formula	symmetry	case	theory	remark	result	lab value
Sc4InN2S	P-6m2	-	v2-sregTM	-	density of states within about 0.2 eV of the Fermi level 0.441 states/eV per atom	-
Nb3Ir5	Amm2	-	MS2	-	density of states within about 0.2 eV of the Fermi level 0.632 states/eV per atom	-
BaTaRuAs2	I-4m2, no. 119	-	mBEEF	-	density of states within about 0.2 eV of the Fermi level 0.468 states/eV per atom	-
Co2NiAl	P4/mmm, no. 123	12 GPa	DFT-r2SCAN	-	density of states within about 0.2 eV of the Fermi level 0.625 states/eV per atom; mean Fermi velocity 2.635 10⁵ m/s; spin polarisation near the Fermi level -68.28 %; largest spin moment on one atom 1.623 μB	-
MnCo4Cd2In	Pmmm, no. 47	constrained to the MnCo4Al2In lattice	AM05	-	density of states within about 0.2 eV of the Fermi level 1.018 states/eV per atom; spin polarisation near the Fermi level -10.33 %; largest spin moment on one atom 2.631 μB	-
NbV2N	C2/m, no. 12	-	WC	-	density of states within about 0.2 eV of the Fermi level 0.662 states/eV per atom; mean Fermi velocity 3.034 10⁵ m/s	-
Ba2ScTiO6	Fm-3m, no. 225	-	HISS	-	density of states within about 0.2 eV of the Fermi level 0.526 states/eV per atom	-
Sn3NbS2Se3	P3m1, no. 156	-	r2SCAN+rVV10	-	density of states within about 0.2 eV of the Fermi level 0.316 states/eV per atom	-
TaPd2Zn	P4/mmm	-	DFT-HSE06	-	density of states within about 0.2 eV of the Fermi level 0.381 states/eV per atom; shear modulus (Hill average) 75.78 GPa; Young's modulus (Hill average) 199.2 GPa; elastic constant C11 305.4 GPa; elastic constant C12 99.00 GPa; elastic constant C13 143.3 GPa	-
TiW2Nb3C3	R3	-	DFT-r2SCAN	-	density of states within about 0.2 eV of the Fermi level 0.418 states/eV per atom	-
AuPbAs	P3m1, no. 156	-	r2SCAN+rVV10	-	density of states within about 0.2 eV of the Fermi level 0.178 states/eV per atom	-
Ta3VW4	P4/mmm, no. 123	-	WC	-	density of states within about 0.2 eV of the Fermi level 0.746 states/eV per atom	-
SiSTe	R-3m	+1.5% biaxial strain in the (0001) plane	rVV10	-	density of states within about 0.2 eV of the Fermi level 0.405 states/eV per atom; energy relative to the unstrained cell 4.720 meV/atom; mean in-plane stress, positive in tension 2.054 GPa	-
FeNi3Al4	P4/mmm, no. 123	biaxial ε∥ = +2.4%, (100) plane	rev-vdW-DF2	-	density of states within about 0.2 eV of the Fermi level 0.603 states/eV per atom; energy relative to the unstrained cell 10.37 meV/atom; mean in-plane stress, positive in tension 5.687 GPa	-
MgGa2Al2	I4/mmm, no. 139	-	AM05	-	density of states within about 0.2 eV of the Fermi level 0.305 states/eV per atom	-
WGe2 (tungsten digermanide)	I4/mmm, no. 139	biaxial ε∥ = +1%, (001) plane	OFR2	-	density of states within about 0.2 eV of the Fermi level 0.239 states/eV per atom; mean Fermi velocity 4.329 10⁵ m/s; energy relative to the unstrained cell 2.809 meV/atom; mean in-plane stress, positive in tension 4.032 GPa	-
LaScAl2	P4/mmm, no. 123	-	WC	-	density of states within about 0.2 eV of the Fermi level 0.578 states/eV per atom; mean Fermi velocity 3.824 10⁵ m/s; Drude plasma energy (mean over directions) 3.664 eV; Drude plasma energy (in the basal plane) 3.840 eV; Drude plasma energy (along c) 3.285 eV; resistivity times mean free path, ρλ (mean over directions) 18.63 10⁻¹⁶ Ω m²	-
L12 Ni3Co	Pm-3m	+1.6% biaxial strain in the (001) plane	r2SCAN+SOC	doubtful: the cells may be in different spin or electronic states, so their differences needn't come from the stated change	density of states within about 0.2 eV of the Fermi level 1.153 states/eV per atom; largest spin moment on one atom 2.018 μB; largest orbital moment on one atom, in size 0.083 μB	unstrained Ni3Co (alloy, Fm-3m): ordered moment = 1.9 μB (for Co, neutron diffuse scattering)
RhCu2In	P4/mmm	+2.4% uniaxial strain along [001]	DFT-r2SCAN	-	density of states within about 0.2 eV of the Fermi level 0.218 states/eV per atom; mean Fermi velocity 7.277 10⁵ m/s; energy relative to the unstrained cell 3.409 meV/atom; uniaxial stress, positive in tension 3.243 GPa	-
Cu6Al2B	Fm-3m, no. 225	-	DFT-HSE06	-	density of states within about 0.2 eV of the Fermi level 0.184 states/eV per atom	-
L12 NiAu3	-	-	DFT-r2SCAN	-	density of states within about 0.2 eV of the Fermi level 0.742 states/eV per atom; Drude plasma energy (mean over directions) 5.950 eV; resistivity times mean free path, ρλ (mean over directions) 9.308 10⁻¹⁶ Ω m²; energy relative to the P4/mmm structure 57.49 meV/atom	-
Nb2AlC	R3m	-	DFT-PBEsol	-	density of states within about 0.2 eV of the Fermi level 0.386 states/eV per atom; mean Fermi velocity 4.910 10⁵ m/s	-
YMo2B6	P6/mmm, no. 191	constrained to the YNb2B6 lattice	DFT-r2SCAN	-	density of states within about 0.2 eV of the Fermi level 0.502 states/eV per atom	-
CdHgBi2As2	Pm, no. 6	-	DFT-r2SCAN	doubtful: this method may have relaxed the cell to another structure than the given one	density of states within about 0.2 eV of the Fermi level 0.276 states/eV per atom	-
CaCrF6	R-3m, no. 166	-	DFT-PBEsol	-	density of states within about 0.2 eV of the Fermi level 0.800 states/eV per atom; spin polarisation near the Fermi level 100 %; largest spin moment on one atom 1.701 μB	-
NiAs-type IrSn	-	-	GAM	-	density of states within about 0.2 eV of the Fermi level 0.402 states/eV per atom; mean Fermi velocity 7.579 10⁵ m/s	-
Zn2Sc6O	Fm-3m, no. 225	constrained to the Mg2Sc6O lattice	DFT-PBEsol	-	density of states within about 0.2 eV of the Fermi level 0.908 states/eV per atom	-
SrCu2Al	R-3m	-	vdW-DF2	-	density of states within about 0.2 eV of the Fermi level 0.520 states/eV per atom; mean Fermi velocity 6.306 10⁵ m/s; shear modulus (Hill average) 24.94 GPa; Young's modulus (Hill average) 64.09 GPa; elastic constant C11 107.3 GPa; elastic constant C12 38.73 GPa	-
Ge4C	R3m, no. 160	biaxial ε∥ = +3%, (0001) plane	DFT-r2SCAN	-	density of states within about 0.2 eV of the Fermi level 0.093 states/eV per atom; energy relative to the unstrained cell 19.48 meV/atom; mean in-plane stress, positive in tension 5.346 GPa	-
NiAl4Si	P4/mmm	-	WC	-	density of states within about 0.2 eV of the Fermi level 0.337 states/eV per atom	-
Pd6Ge2Si	P-6, no. 174	-	SOGGA	-	density of states within about 0.2 eV of the Fermi level 0.204 states/eV per atom	-
Ti3CuAl2	Pm	-	DFT-PBEsol	-	density of states within about 0.2 eV of the Fermi level 0.709 states/eV per atom; shear modulus (Hill average) 50.21 GPa; Young's modulus (Hill average) 132.1 GPa; Drude plasma energy (mean over directions) 2.587 eV; resistivity times mean free path, ρλ (mean over directions) 21.80 10⁻¹⁶ Ω m²; Poisson's ratio (Hill average) 0.315	-